Calculated properties

formula; symmetry; method; E_f [eV atom⁻¹]; experimental value
Ti₅NbIr₆; Immm; r²SCAN; -0.93; -
TiNi; P-3; r²SCAN; -0.37; TiNi (phase not stated): formation enthalpy = -67.8 kJ/mol, or -0.351 eV/atom
Ag2In2Te3Se; C2; r2SCAN+rVV10; -0.36; -
Cu₂ZnSiO₄; Pc; r²SCAN; -1.60; -
Zn₂CoTeO₆; C2/c; r2SCAN+U; -1.48; -
La2CrO6; C2/c; r²SCAN; -3.04; -
Fe₂Co₃Al; P3̄m1; r²SCAN; -0.34; -
CdZrBr6; P-31c; r2SCAN+rVV10; -1.38; -
PtGe; P6₃/mmc; r²SCAN; -0.44; PtGe (Pnma): formation enthalpy = -90.79 kJ/mol (direct synthesis calorimetry)
AgHf4N3; R-3m; r²SCAN; -1.42; -
Tb₃Ni₄As₄; Immm; r²SCAN; -1.05; -
RbLaW2O8; C2/m; r²SCAN; -2.77; -